First-principles data

* monoclinic NbTaO5 (Pm): PBEsol lattice constant a 3.840 Å, lattice constant b 3.857 Å, lattice constant c 6.788 Å
* hafnium indium carbide MAX phase, P_C center, 1/8 substitution: r2SCAN lattice constant a 3.348 Å, lattice constant c 14.77 Å, mean distance from the doped site to its 6 nearest neighbours 2.426 Å, change in volume per atom 2.302 %
* tetragonal ZrHfSi2O8 (I-4m2): PBE lattice constant a 6.660 Å, lattice constant c 6.018 Å
* In2PAs (Cm): r2SCAN lattice constant a 22.07 Å, lattice constant b 4.247 Å, lattice constant c 7.355 Å, density 5.143 g/cm³, mean distance to the nearest neighbour 2.579 Å, β of the conventional cell 109.5 °
* NbVCO (R3m): r2SCAN lattice constant a 3.066 Å, lattice constant c 15.34 Å, density 6.856 g/cm³, mean distance to the nearest neighbour 2.098 Å, shortest distance between two atoms 1.984 Å
* orthorhombic PdPtSi2 (Pmc21), Ga_Pt center, 1/8 substitution: PBEsol lattice constant a 3.547 Å, lattice constant b 5.991 Å, lattice constant c 5.571 Å, mean distance from the doped site to its 10 nearest neighbours 2.677 Å, change in volume per atom 0.612 %
* rhombohedral Zn5Cd2O7 (R3m), N_O center (site 5 of 7), doped with 4.76% nitrogen: PBE lattice constant a 3.341 Å, lattice constant c 58.52 Å, mean distance from the doped site to its 4 nearest neighbours 1.968 Å, change in volume per atom -0.173 %
* zinc-blende ScN (F-43m): r2SCAN lattice constant a 4.872 Å
* YSc2InN4 (I4/mmm): PBEsol lattice constant a 4.641 Å, lattice constant c 9.213 Å, density 5.852 g/cm³, mean distance to the nearest neighbour 2.303 Å, shortest distance between two atoms 2.302 Å
* triclinic WNbZr2C4 (P-1): PBEsol lattice constant a 3.187 Å, lattice constant b 5.518 Å, lattice constant c 5.556 Å, density 9.134 g/cm³, mean distance to the nearest neighbour 2.228 Å, mean distance from Nb to its 6 nearest neighbours 2.229 Å
* rhombohedral AlGaN2 (R3m), Pb_Al center, 1/7 substitution: PBEsol lattice constant a 3.190 Å, lattice constant c 15.56 Å, mean distance from the doped site to its 4 nearest neighbours 2.258 Å, change in volume per atom 4.665 %
* orthorhombic ZrHfSi4 (Amm2): PBE lattice constant a 3.666 Å, lattice constant b 3.696 Å, lattice constant c 14.71 Å, density 6.367 g/cm³, mean distance to the nearest neighbour 2.578 Å, shortest distance between two atoms 2.418 Å
* trigonal Ga2NAs (P3m1): PBE lattice constant a 3.646 Å, lattice constant c 12.07 Å
* trigonal Zn2CaSb2 (P-3m1), Si_Sb center, 1/12 substitution: PBEsol lattice constant a 4.375 Å, lattice constant c 7.337 Å, mean distance from the doped site to its 4 nearest neighbours 2.449 Å, change in volume per atom -2.044 %
* CuAu-ordered Ga2PAs (P-4m2), Ge substituting for Ga, 12.5% Ge: PBEsol lattice constant a 3.949 Å, lattice constant c 5.542 Å, mean distance from the doped site to its 4 nearest neighbours 2.452 Å, change in volume per atom 1.250 %
* δ′-niobium nitride, Ta_Nb center, doped with 25% tantalum: PBEsol lattice constant a 2.955 Å, lattice constant c 5.521 Å, mean distance from the doped site to its 6 nearest neighbours 2.188 Å, change in volume per atom -0.042 %
* monoclinic Ni4ZrSrP4 (C2/m): PBEsol lattice constant a 10.08 Å, lattice constant b 3.810 Å, lattice constant c 7.677 Å
* GaAs (P3m1), Mn substituting for Ga, 1 in 18: PBE lattice constant a 4.059 Å, lattice constant c 6.705 Å, mean distance from the doped site to its 4 nearest neighbours 2.464 Å, change in volume per atom -0.176 %
* MnFeSSe (Pmm2): rVV10 (remark: doubtful) lattice constant a 3.595 Å, lattice constant b 3.616 Å, lattice constant c 5.498 Å, density 5.154 g/cm³, mean distance to the nearest neighbour 2.264 Å, mean spacing of the layers 5.498 Å
* Ta2NbN3 (Amm2), O substituting for N (next to 2 Nb and 4 Ta), 1 in 15: r2SCAN lattice constant a 2.890 Å, lattice constant b 2.944 Å, lattice constant c 15.30 Å, mean distance from the doped site to its 6 nearest neighbours 2.257 Å, change in volume per atom 0.131 %
* tetragonal PtPdSrAs2 (P4/nmm): PBEsol lattice constant a 4.418 Å, lattice constant c 10.01 Å, density 9.161 g/cm³, mean distance to the nearest neighbour 2.673 Å, shortest distance between two atoms 2.473 Å
* orthorhombic Al2GaRu2Pt (Cmmm): PBE lattice constant a 4.242 Å, lattice constant b 12.69 Å, lattice constant c 3.107 Å, density 10.35 g/cm³, mean distance to the nearest neighbour 2.590 Å, shortest distance between two atoms 2.575 Å
* tetragonal SnZrBa2O6 (P4/mmm): PBEsol lattice constant a 4.175 Å, lattice constant c 8.279 Å, density 6.682 g/cm³, mean distance to the nearest neighbour 2.243 Å, mean distance from Zr to its 6 nearest neighbours 2.087 Å
* rhombohedral HgCdTe2 (R3m), In_Cd center, doped with 25% indium: PBEsol lattice constant a 4.641 Å, lattice constant c 22.61 Å, mean distance from the doped site to its 4 nearest neighbours 2.871 Å, change in volume per atom 2.095 %
* Cd5S3Se2 (R3m): PBE lattice constant a 4.269 Å, lattice constant c 52.36 Å, density 4.921 g/cm³, mean distance to the nearest neighbour 2.590 Å, shortest distance between two atoms 2.566 Å
* monoclinic FeCo (C2/m): PBE lattice constant a 9.017 Å, lattice constant b 2.827 Å, lattice constant c 8.070 Å
* hexagonal Lu (lutetium) (P63/mmc): r2SCAN lattice constant a 3.512 Å, lattice constant c 5.463 Å, density 9.959 g/cm³, mean distance to the nearest neighbour 3.402 Å, shortest distance between two atoms 3.402 Å [experiment: a = 3.503, c = 5.551 Å (hcp), density = 9.841 g/cm³ (298 K)]
* monoclinic Zn6Be2S6TeSe (Pm), P_S center (site 4 of 6), 1/12 substitution: PBEsol lattice constant a 6.610 Å, lattice constant b 3.705 Å, lattice constant c 12.76 Å, mean distance from the doped site to its 4 nearest neighbours 2.264 Å, change in volume per atom -0.405 %
* trigonal MoW2O9 (P-3m1): PBEsol lattice constant a 5.378 Å, lattice constant c 6.584 Å, density 6.119 g/cm³, mean distance to the nearest neighbour 1.899 Å, mean distance from W to its 6 nearest neighbours 1.904 Å
* hexagonal Ca4Sb2Se (P-6m2): PBEsol lattice constant a 4.951 Å, lattice constant c 11.20 Å
* shandite-type Pb2Rh3Se2, Te_Se center, 1/8 substitution: PBEsol lattice constant a 5.727 Å, lattice constant c 14.54 Å, mean distance from the doped site to its 3 nearest neighbours 2.557 Å, change in volume per atom 1.139 %
* BaFe2Se3 (Pnma): PBEsol (remark: not the ground state) lattice constant a 11.60 Å, lattice constant b 5.253 Å, lattice constant c 8.938 Å, density 5.925 g/cm³, mean distance to the nearest neighbour 2.507 Å, shortest distance between two atoms 2.349 Å [experiment: a = 12, b = 5.471, c = 9.216 Å (300 K, diffraction, on the paper's own axes)]